Simulation summary

hcp Fe [P63/mmc], +1.5% biaxial strain in the (11-20) plane by r2SCAN-L → atomic volume 10.2 Å³ per atom; vs expt.: unstrained Fe (Im-3m): volume = 11.77 Å³/atom (300 K, diffraction)